| Compound | Space group | Case | Method | Magnetic moment per atom [Bohr magnetons per atom] | experimental value |
|---|---|---|---|---|---|
| rhombohedral intermetallic FeNi | R-3m | - | PW91 | 1.60 | Fe0.5Ni0.5 (alloy, Fm-3m): saturation moment per atom 1.65 μB (magnetisation) |
| orthorhombic KTiOTe | Pmm2 | +2% biaxial strain in the (010) plane | GGA-PBE | 0.27 | - |
| cubic intermetallic Al5Co3 | Im-3m | - | r²SCAN+rVV10 | 0.23 | - |
| tetragonal lanthanum silver chromium oxide LaAgCrO4 | P4/nmm | - | PBE+U | 0.29 | - |
| fcc nickel | - | - | GGA-PBE | 0.66 | saturation moment per atom 0.6 μB (fcc) |
| tetragonal intermetallic MnCo3 | P4/mmm | +1% biaxial strain in the (001) plane | GGA-PBE | 2.12 | unstrained Co0.75Mn0.25 (alloy, Fm-3m): saturation moment per atom 0.5 μB (magnetisation) |
| orthorhombic lithium iron hydride LiFeH4 | Cmmm | - | r²SCAN+rVV10 | 0.31 | - |
| orthorhombic CsTiOSe | Pmm2 | on the lattice of RbTiOSe | GGA-PBEsol | 0.25 | - |
| cubic PbCaFeBiO6 | F-43m | on the lattice of PbCaFeNbO6 | RPBE | 0.29 | - |
| La3MnSnO8 | Cmcm | - | r2SCAN meta-GGA | 0.15 | - |
| rhombohedral hafnium niobium chromium carbide Hf2NbCr2C5 | R3m | spins ferromagnetic | GGA-PBE | 0.27 | - |
| β-H2CoO2 | - | -1.5% biaxial strain in the (0001) plane | LDA+U | 0.60 | - |
| rhombohedral intermetallic NiRu | R-3m | on the lattice of NiFe | GGA-PBEsol | 0.00 | - |
| trigonal zirconium chromium nitride ZrCrN2 | P-3m1 | on the lattice of ZrMoN2 | r2SCAN meta-GGA | 0.65 | - |
| trigonal manganese molybdenum phosphide MnMoP2 | P-3m1 | - | GGA-PBEsol | 0.35 | - |
| Co | Fm-3m | +1% biaxial strain in the (110) plane | r2SCAN meta-GGA | 1.87 | unstrained Co (close-packed cubic, Fm-3m): saturation moment per atom 1.7 μB |